DFT results

Si2GeO6 (space group C222); PBE0@PBE; calculated energy band gap: 7.38 eV
trigonal HgZn₃S₂Se₂ (space group P3m1); PBE+D4; CBM effective mass: 0.09 mₑ
cubic perovskite LaAlO₃; PET-OMAD-S (machine-learned potential); cell volume per atom: 10.9 Å3/atom; vs experiment: volume = 11.11 Å³/atom (diffraction)
hexagonal HgS (space group P6₃mc); DFT (PBEsol); cell volume per atom: 25.5 Å3/atom; vs experiment: HgS (F-43m): volume = 25.05 Å³/atom (diffraction)
tetragonal SnCdS₂ (space group P4/mmm); rVV10; compression modulus: 61 GPa
monoclinic ordered Ta₀.₅Nb₀.₅P (space group Pc), Pc order with 75% unlike pairs; PET-OMat-S (machine-learned potential); relative energy vs. the Pc ordering with 38% heteroatomic pairs: 0.914 meV per atom
cubic KLaTi₂O₆ (space group Fm-3m), on the lattice of KLaHf2O6; MACE-MPA-0 (machine-learned potential); polycrystalline longitudinal sound velocity: 6.278 km/s; vt (polycrystal): 3.807 km/s; θD from elastic constants: 519.4 K
AlInMnNi (space group P4/mmm), +3% biaxial strain in the (001) plane, other dimensions held; DFT (PBEsol); density of states within about 0.2 eV of the Fermi energy: 0.580 states/eV per atom; spin polarization around the Fermi energy: -1.38 %; largest atomic spin magnetic moment: 2.780 μ_B; energy relative to the unstrained structure: 18.46 meV per atom; average in-plane normal stress (+ tensile, − compressive): 6.544 GPa
tetragonal ordered Al₀.₅In₀.₅N (space group P-4m2); MACE-MPA-0 (machine-learned potential); cell volume per atom: 12.9 Å3/atom
GeZr2TiO8 (space group I-4); r2SCAN meta-GGA; calculated minimum direct band gap: 3.899 eV
rhombohedral BiFeO₃, at 3 GPa; r2SCAN meta-GGA; largest atomic spin magnetic moment: 3.961 μ_B; vs experiment: BiFeO3 (R3c) at ambient pressure: ordered moment = 3.75 μB (for Fe)
β-MgCl₂; DFT-LDA (remark: without LO-TO splitting); maximum zone-center phonon frequency (no LO-TO splitting): 357 cm⁻¹
ordered GeS₀.₅Se₀.₅, freestanding sheet, +2.4% biaxial strain in its plane; HSE06@PBE; calculated minimum direct band gap: 1.949 eV
tetragonal TiAu₂ (space group I4/mmm), +1.6% biaxial strain in the (001) plane; DFT (PBE); density of states within about 0.2 eV of the Fermi energy: 0.576 states/eV per atom; average electron speed at the Fermi level: 2.086 10⁵ m/s; spin polarization around the Fermi energy: 40.99 %; largest atomic spin magnetic moment: 0.244 μ_B; energy relative to the unstrained structure: 6.316 meV per atom; average in-plane normal stress (+ tensile, − compressive): 3.551 GPa
WC-type NbN; r2SCAN meta-GGA; cell volume per atom: 10.9 Å3/atom; vs experiment: volume = 10.44 Å³/atom (diffraction)
tetragonal H₂O (space group P4₂nm); DFT-LDA; formation energy per atom: -1.33 eV/atom; vs experiment: H2O (ice, P63/mmc): formation enthalpy = -292.72 kJ/mol, or -1.0113 eV/atom (298 K)